Calculated properties

Experimentally, BN (P-6m2) has an optical gap of 6.1 eV (film, 1 layer, 10 K, deep-UV reflectance and photoluminescence). Calculations on an ultrathin sheet of BN [P-6m2, #187] (layer count 1) with HSE06 yield a calculated E_gap of 5.63 eV.

With r2SCAN+D3(BJ), we obtain for the (0001) facet of Cu3Sn intermetallic [P6_3/mmc, #194] (d_slab = 6.5 Å) a workfunction of 4.60 eV.

In the lab, Zr3Cu4Si2 (P-62m) shows a = 6.372, c = 3.98 Å (diffraction). With PBE, we obtain for Zr3Cu4Si2 (zirconium copper silicide) [P-62m, #189] a cell length a of 6.387 Å and a length of lattice vector c of 3.994 Å.

Calculations on Al substituting for Si (site 8 of 9) in GeSi3 [P3m1] (1 in 36) with r2SCAN (remark: doubtful) yield a total magnetization of the cell of 0.235 Bohr magnetons and a largest atomic spin magnetic moment of 0.014 Bohr magnetons.